Computed values

## NdBr3 (Cmcm)
rev-vdW-DF2 results
volume: 30 Å³/atom

## Ag₇Bi₃ (C2/m, no. 12)
HSE06 hybrid DFT results
volume: 21 Å³/atom

## TiSiGe (Fdd2), +1% uniaxial strain along [100]
MACE-MPA-0 (machine-learned potential) results
volume: 15 Å³/atom

## NiO (Fm3̄m, no. 225), -0.8% biaxial strain in the (001) plane
rigid-ion Morse (force field) results
remark: not the ground state
volume: 9 Å³/atom
experimental value: unstrained NiO (Fm-3m): volume 9.11 Å³/atom (diffraction)

## C₄H₉PO₄S (Pc, no. 7)
HSE06+D3 results
volume: 11 Å³/atom

## Pb4SnS3Se2 (I4/mmm), at 2 GPa
AM05 results
volume: 26 Å³/atom

## WNbRe2Te8 (Imm2)
r2SCAN+rVV10 results
volume: 26 Å³/atom

## C7H7FN2S (P-1), at 2 GPa
PET-OMAD-S+D3(BJ) (machine-learned potential) results
volume: 9 Å³/atom

## CdLaAu₂Zn₂ (P3̄m1, no. 164)
r2SCAN meta-GGA results
volume: 21 Å³/atom

## LaAu₂Li₂ (I4/mmm, no. 139), -0.8% biaxial strain in the (001) plane
r2SCAN meta-GGA results
volume: 21 Å³/atom

## NbGe₂ (I4/mmm, no. 139), -1.5% biaxial strain in the (001) plane
r2SCAN+D3(BJ)-ATM+SOC results
volume: 16 Å³/atom

## In₆Rh₂Pt (P3̄m1, no. 164)
SOGGA11 results
volume: 22 Å³/atom

## CdZrF₆ (P3̄1c, no. 163)
r2SCAN meta-GGA results
volume: 16 Å³/atom

## Nb₂TaMo₆ (C2/m, no. 12), -1.5% uniaxial strain along [100]
DFT (PBEsol) results
volume: 16 Å³/atom

## Co₉InSn₂ (P3̄m1, no. 164)
DFT (PBEsol) results
volume: 13 Å³/atom

## CoSnF₆ (I4/m, no. 87), spins alternating (001) planes
DFT (PBEsol) results
volume: 15 Å³/atom
experimental value: CoSnF6 (R-3): volume 13.65 Å³/atom (diffraction)